Benchmark for hexagonal Pd2Si

### Plasma energy
| source | value | notes |
|---|---|---|
| GGA-PBEsol | 4.34 eV | calculated |
| r²SCAN | 4.5 eV | calculated |
| PBEsol, from the Fermi surface | 4.29 eV | calculated |
| r²SCAN, from the optical spectrum | 4.51 eV | calculated |
| r²SCAN, from the Fermi surface | 4.45 eV | calculated |
| measured | 2.8 eV | Drude fit to optical constants |

### Formation energy
| source | value | notes |
|---|---|---|
| GGA-PBEsol | -0.762 eV/atom | calculated |
| MS1 | -0.708 eV/atom | calculated |
| GGA-PBE | -0.689 eV/atom | calculated |
| PET-OMATPES (a learned potential that was trained on r²SCAN), at its own relaxed structure and not DFT's | -0.679 eV/atom | calculated |
| HSE06+D3 | -0.911 eV/atom | calculated |
| MS-B86bl | -0.737 eV/atom | calculated |
| vdW-DF2 | -0.406 eV/atom | calculated |
| r²SCAN | -0.683 eV/atom | calculated |
| HSEsol | -0.885 eV/atom | calculated |
| LDA | -0.771 eV/atom | calculated |
| HSE | -0.871 eV/atom | calculated |
| PBE0 | -0.856 eV/atom | calculated |
| PET-OMat (a learned potential that was trained on PBE), at its own relaxed structure and not DFT's | -0.692 eV/atom | calculated |
| OFR2 | -0.679 eV/atom | calculated |
| measured | -240 kJ/mol, or -0.828 eV/atom | formation enthalpy, 298 K |

### Debye temperature
| source | value | notes |
|---|---|---|
| LDA | 339 K | calculated |
| PBE0 | 325 K | calculated |
| HSEsol | 350 K | calculated |
| r²SCAN+D3 | 335 K | calculated |
| HSE | 336 K | calculated |
| AM05 | 337 K | calculated |
| MS2 | 340 K | calculated |
| r²SCAN | 321 K | calculated |
| LAK | 287 K | calculated |
| revPBE | 303 K | calculated |
| GGA-PBEsol | 333 K | calculated |
| SCAN | 320 K | calculated |
| vdW-DF3-opt2 | 319 K | calculated |
| GGA-PBE | 311 K | calculated |
| measured | 337 K | calorimetric, low-temperature specific heat |

### Density
| source | value | notes |
|---|---|---|
| LDA | 9.836 g/cm³ | calculated |
| r²SCAN | 9.45 g/cm³ | calculated |
| GGA-PBE | 9.229 g/cm³ | calculated |
| revTPSS | 9.63 g/cm³ | calculated |
| GGA-PBEsol | 9.61 g/cm³ | calculated |
| measured | 9.6 g/cm³ | - |
| measured | 9.589 g/cm³ | Fe2P type, X-ray density |
| measured | 9.59 g/cm³ | - |

### Lattice constant a
| source | value | notes |
|---|---|---|
| r²SCAN+D3 | 6.446 Å | calculated |
| r²SCAN-L | 6.501 Å | calculated |
| GGA-PBE | 6.535 Å | calculated |
| HSE | 6.439 Å | calculated |
| PBE0 | 6.446 Å | calculated |
| r²SCAN | 6.472 Å | calculated |
| LDA | 6.415 Å | calculated |
| vdW-DF2 | 6.671 Å | calculated |
| r²SCAN0 | 6.415 Å | calculated |
| r²SCAN+D4 | 6.45 Å | calculated |
| GGA-PBEsol | 6.468 Å | calculated |
| B3LYP | 6.525 Å | calculated |
| PBE+D3 | 6.473 Å | calculated |
| OFR2 | 6.436 Å | calculated |
| measured | 6.48 Å | C22 |
| measured | 6.5 Å | Fe2P type |
| measured | 6.493 Å | Fe2P type |
| measured | 6.528 Å | Fe2P type |

### Lattice constant c
| source | value | notes |
|---|---|---|
| rev-vdW-DF2 | 3.514 Å | calculated |
| HSEsol | 3.465 Å | calculated |
| PBE0 | 3.499 Å | calculated |
| r²SCAN+rVV10 | 3.49 Å | calculated |
| LAK | 3.569 Å | calculated |
| GGA-PBE | 3.516 Å | calculated |
| LDA | 3.424 Å | calculated |
| rVV10 | 3.556 Å | calculated |
| optB86b-vdW | 3.505 Å | calculated |
| MS2 | 3.455 Å | calculated |
| revTPSS | 3.406 Å | calculated |
| HSE | 3.5 Å | calculated |
| r²SCAN | 3.501 Å | calculated |
| GGA-PBEsol | 3.446 Å | calculated |
| measured | 3.43 Å | C22 |